Calculated properties

* orthorhombic lanthanum gallium oxide (Pnma, #62): DFT (PBE) formation energy -2.68 eV atom⁻¹
* Al₂SbAs (P-4m2, #115): PW91 calculated minimum direct band gap 0.678 eV
* Ta₂W₂Mo (Fmm2, #42), -1.6% uniaxial strain along [001]: DFT (PBE) density of electronic states g(E) within roughly 0.2 eV on either side of the Fermi level 0.547 states/eV per atom
* CuGaSTe (I2₁2₁2₁, #24), -1.6% biaxial strain in the (010) plane: DFT (PBE) calculated minimum direct band gap 0.251 eV
* RuBiCl (P3m1, #156), on the lattice of NbBiCl: rev-vdW-DF2 mean NN distance 2.609 Å, mean distance between the ruthenium site and the 3 closest atoms 2.503 Å
* γ-lithium metaborate, -1.5% uniaxial strain along [001]: DFT (PBEsol) mean ε_trans 0.530 %
* PbZnSSe (Pmm2, #25): MACE-MPA-0 (machine-learned potential) average volume per atom 28.8 A^3/atom
* Sr₂RuNbO₆ (P4/mmm, #123): DFT-LDA net spin moment 0.06 μB per atom
* OsSb2 (Pnnm), -1% uniaxial strain along [100]: r2SCAN meta-GGA orientationally averaged effective hole mass (harmonic average) 0.432 m0, total energy per atom referenced to zero strain 1.519 meV atom⁻¹, tension-positive uniaxial stress -2.232 GPa
* 1T-nickel ditelluride (P-3m1, #164): r2SCAN+rVV10 average volume per atom 22.7 A^3/atom; vs experimental value: volume = 22.94 Å³/atom (diffraction)
* InAl2Sb3 (P3m1): DFT (PBEsol) average volume per atom 30.7 A^3/atom
* In₂NAs (Pm, #6): DFT (PBEsol) formation energy 0.08 eV atom⁻¹
* copper (I4/mmm, #139): DFT (PBE) average volume per atom 12.1 A^3/atom; vs experimental value: Cu (Fm-3m): volume = 11.60 Å³/atom (diffraction)
* hexagonal caesium magnesium chloride, -1.2% biaxial strain in the (0001) plane: DFT (PBE) lowest optical phonon frequency at Γ (imaginary shown as negative) 31.51 1/cm, average high-frequency dielectric constant 2.665
* CdHgZnS₃ (P3m1, #156), +1% biaxial strain in the (0001) plane: PET-MAD-S 1.6 (machine-learned potential) total energy per atom referenced to zero strain 1.426 meV atom⁻¹, ⟨σ∥⟩ (tension positive) 0.961 GPa
* Hg₂Zn₂SeSTe₂ (P3m1, #156), +3% uniaxial strain along [0001]: DFT (PBEsol) total energy per atom referenced to zero strain 5.949 meV atom⁻¹, tension-positive uniaxial stress 2.397 GPa
* Pd₂Pt₃ (R-3m, #166): MACE-MPA-0 (machine-learned potential) (remark: without LO-TO splitting) top zone-centre optical mode 189 1/cm
* cubic dimagnesium stannide, at 4 GPa: WC average volume per atom 24.0 A^3/atom; vs experimental value: Mg2Sn (Fm-3m) at ambient pressure: volume = 25.80 Å³/atom (diffraction)
* MnPb₃Se₂Te₂ (Pm, #6): DFT (PBEsol) (remark: not the ground state) highest spin moment of any atom 4.148 μB
* W₂Mo₂S₃Se₅ (P3m1, #156): PBE+D3(BJ) cell length a 3.229 Å, unit-cell parameter c 25.02 Å, mass per unit volume 7.724 g/cm³, mean NN distance 2.468 Å, shortest W nearest-neighbour distance 2.415 Å, longest center-to-vertex distance in the W coordination polyhedron 2.533 Å
* rutile SnO2 (P42/mnm), +1.2% biaxial strain in the (110) plane: PET-MAD-S 1.6 (machine-learned potential) lowest optical phonon frequency at Γ (imaginary shown as negative) 126.4 1/cm
* PbSi₃C₄ (P3m1, #156): PET-OMat-S+D3(BJ) (machine-learned potential) formation energy 0.33 eV atom⁻¹
* GaAlBi₂ (P3m1, #156), -4.5% uniaxial strain along [0001]: DFT (PBEsol) mean ε_trans 1.034 %
* Ta₃SiC₄ (P-43m, #215): DFT (PBEsol) average volume per atom 13.0 A^3/atom
* InGa₂P₃ (P3m1, #156), +1.5% biaxial strain in the (0001) plane: HSE06@PBE calculated minimum direct band gap 1.695 eV
* KNbO3 (P4mm), -2.25% uniaxial strain along [110]: DFT-LDA (remark: doubtful) orientationally averaged effective hole mass (harmonic average) 1.470 m0
* cubic gallium monophosphide, at 3 GPa: GLLB-SC average electron effective mass 0.31 m0; vs experimental value: GaP (zincblende, F-43m) at ambient pressure: electron mass = 0.35 m_e (X minimum)
* Bi5SbS9, sheet, +2% biaxial strain in its plane: DFT (PBEsol) E_vac − E_VBM 6.16 eV
* lonsdaleite elemental silicon: SCAN B0 100 GPa; vs experimental value: Si (diamond, Fd-3m): bulk modulus = 98 GPa
* AuTlTe2 (I-4m2): r2SCAN meta-GGA density of electronic states g(E) within roughly 0.2 eV on either side of the Fermi level 0.575 states/eV per atom, mean Fermi velocity ⟨vF⟩ 5.652 10⁵ m/s
* plattnerite (plumbic oxide), +1.6% uniaxial strain along [110]: WC lowest optical phonon frequency at Γ (imaginary shown as negative) -76.87 1/cm
* La4Y2O9 (R3), +1% biaxial strain in the (0001) plane, other dimensions held: DFT (PBEsol) lowest optical phonon frequency at Γ (imaginary shown as negative) 84.12 1/cm